{"compound": "In2HfS3", "space_group": "P21/m", "method": "r²SCAN", "density [g cm⁻³]": 5.50, "decomposition energy (negative if stable) [meV per atom]": 28, "cohesion energy [eV per atom]": 4.45}
{"compound": "YZr4N5", "space_group": "I4/m", "method": "r2SCAN, from the Fermi surface", "⟨ħω_p⟩ [eV]": 6.94}
{"compound": "K4U5O15(TeO3)2", "space_group": "P-1", "method": "r²SCAN", "density [g cm⁻³]": 5.87, "decomposition energy (negative if stable) [meV per atom]": -3, "cohesion energy [eV per atom]": 5.71}
{"compound": "ordered Rb0.5Na0.5TaO3", "space_group": "Fm-3m", "method": "r²SCAN", "ion-clamped dielectric constant (r²SCAN)": 4.90}
{"compound": "ScAlCO", "space_group": "R-3m", "system": "temperature: 300, bands: hse06, carriers: electrons, doping: 19", "method": "strained cells' stresses (r2SCAN)", "P-wave modulus M as provided to AMSET [GPa]": 358}
{"compound": "SrMg2(AsO4)2", "space_group": "R-3", "method": "DD-r2SCANH with spin-orbit coupling", "calculated band gap Eg [eV]": 7.50}
{"compound": "SrBiFeTiO6", "space_group": "R3", "method": "r2SCAN+U with the gap of HSE06, with independent particles", "extinction coefficient k of the film at 248 nm": 0.85, "refractive index n of the film at 248 nm": 2.99}
{"compound": "Y3Pt2Ga9", "space_group": "Immm", "method": "r2SCAN, from the optical spectrum", "Drude plasma energy ħω_p [eV]": 4.02}
{"compound": "Zn2SbI", "space_group": "I-42d", "method": "Boltzmann equation in r2SCAN", "average frequency-normalised phonon linewidth at 300 K (Boltzmann transport, r2SCAN) [%]": 9.89}
{"compound": "Hf3Cu4Si4", "space_group": "Immm", "method": "r²SCAN", "cell volume per atom [Å³ per atom]": 14.5}
{"compound": "OsSbS", "space_group": "P21/c", "system": "share: 10", "method": "HSE06 with 10% exact exchange", "HSE06 band gap with 10% exact exchange [eV]": 1.47, "measured": "band gap = 1.2 eV (powder, 300 K, handbook value)"}
{"compound": "ScRu2B3", "space_group": "Cmcm", "system": "gap: HSE06", "method": "Meep, on PBEsol", "reticle-induced offset in best focus between two pitches [nm]": 5.9, "photomask dense-line image contrast [%]": 96.2}
{"compound": "Ag2CuSbS4", "space_group": "I-4", "system": "temperature: 300", "method": "HSE06", "maximum directional lattice thermal conductivity κ_lat at T = 300 K (BTE with HSE06 force constants) [W m-1 K-1]": 0.89, "average lattice thermal conductivity without isotope scattering at 300 K from the Boltzmann transport equation using HSE06 [W m-1 K-1]": 0.87, "proportion of heat-carrying phonon scattering due to 4-phonon interactions at 300 K (Peierls-Boltzmann equation, HSE06 hybrid functional) [%]": 30.0, "κ-weighted median phonon MFP (HSE06, BTE, 300 K) [nm]": 24.1, "phonon thermal conductivity along a at 300 K from the BTE with HSE06 force constants [W m-1 K-1]": 0.89, "lattice thermal conductivity along the b axis at 300 K from the Boltzmann transport equation with HSE06 [W m-1 K-1]": 0.89}
{"compound": "Pb5Te6", "space_group": "C2/m", "method": "r2SCAN+rVV10", "magnetization M [Bohr magnetons per atom]": 0.00}
{"compound": "CaZn2As2", "space_group": "P-3m1", "system": "temperature: 300", "method": "r²SCAN", "r2SCAN BTE lattice thermal conductivity along c at 300 K [W m-1 K-1]": 3.31}
{"compound": "SrLu2O4 (strontium lutetium oxide)", "space_group": "Pnma", "method": "HSE06", "calculated band gap Eg [eV]": 5.30}
{"compound": "Sc2GaP", "space_group": "Cmcm", "method": "r2SCAN+rVV10", "G-modulus [GPa]": 51, "elastic modulus [GPa]": 129}
{"compound": "TlTeF5", "space_group": "Pnma", "system": "(100) surface", "method": "r2SCAN+rVV10", "VBM depth below vacuum [eV]": 7.51}
{"compound": "Ca3SnTe4", "space_group": "R-3m", "method": "r2SCAN+rVV10", "bulk elastic modulus [GPa]": 43}
{"compound": "Cu2CdO4", "space_group": "I41/a", "method": "phonons at Γ and the response to a field (r2SCAN+U)", "static dielectric constant used in AMSET": 13.4, "effective PO phonon energy ħω_PO [meV]": 35}
{"compound": "FeB-type titanium monosilicide", "space_group": "Pnma", "method": "r²SCAN", "300 K resistivity of 8-nm-wide square nanowires from r2SCAN, corrected for spin-orbit interaction where applicable [μΩ cm]": 55.3, "Drude momentum relaxation time of electrons at 300 K in r2SCAN, with any spin-orbit coupling correction included [fs]": 38.9, "phonon-limited resistivity at 77 K from the Ziman formula (r2SCAN, including any spin-orbit correction) [μΩ cm]": 1.56, "bare plasma frequency from the r2SCAN functional, after any correction for spin-orbit effects [eV]": 2.46, "temperature coefficient of resistivity (TCR) due to electron-phonon scattering at 300 K [% per K]": 0.421, "resistivity along the most resistive direction divided by that along the least resistive (r²SCAN, any spin-orbit correction included)": 1.05}
{"compound": "ordered Mg0.5Cd0.5O", "space_group": "Pna21", "method": "HSE06", "formation energy per atom [eV per atom]": -1.86}
{"compound": "CeRu2Si2", "space_group": "I4/mmm", "method": "r2SCAN+rVV10", "density [g cm⁻³]": 7.79, "decomposition energy (negative if stable) [meV per atom]": -155, "cohesion energy [eV per atom]": 6.40, "Fermi-level density of states [per eV per atom]": 0.64}
{"compound": "Cs2GeSe3", "space_group": "C2/m", "method": "r2SCAN+rVV10", "G-modulus [GPa]": 7, "elastic modulus [GPa]": 17}